Computed values

We ran r2SCAN meta-GGA on ScPO4 [Cmmm] (remark: without LO-TO splitting) and found that its highest-frequency Γ mode without LO–TO splitting is 882 cm^-1.
When RhGa2 [I4/mcm] is calculated with MS-B86bl (remark: doubtful), the DOS near EF (about ±0.2 eV) is 0.494 states/eV per atom.
We ran GGA-PBEsol on tetragonal ordered Cd0.8Hg0.2S [I-4] and found that its calculated band-gap energy is 0.68 eV.
We ran HSE06 hybrid DFT on monoclinic ordered TaGe0.75Sn0.25 [Pm] and found that its frequency of the lowest Γ-point optical mode (negative values denote imaginary frequencies) is -82.09 cm^-1.
When ZnGa2SnN4 [I-42m] is calculated with PET-OMat-S (machine-learned potential), the formation enthalpy is -0.25 eV per atom.
We ran PET-MAD-S 1.6 (machine-learned potential) on CsHgInF6 [P312] and found that its incompressibility is 27 GPa.
We ran HSE06 hybrid DFT on tetragonal lithium peroxide (LiO) [P42/mnm] (biaxial ε∥ = -1%, (001) plane) and found that its calculated band-gap energy is 5.51 eV. Experimentally, unstrained LiO (P63/mmc) has an optical gap of 3.0 eV (powder, 295 K, UV/Vis diffuse reflectance).
We ran PET-MAD-S 1.6 (machine-learned potential) on rhombohedral ordered InP0.5Sb0.5 [R3m] and found that its V/N is 30.1 Å^3/atom.